Q: What does PBE give for hexagonal Gd2O2S (P-3m1, No. 164)?
A: The calculated band gap is 2.32 eV.
Experiment gives it an optical gap of 4.6 eV (roughly, at an unstated temperature).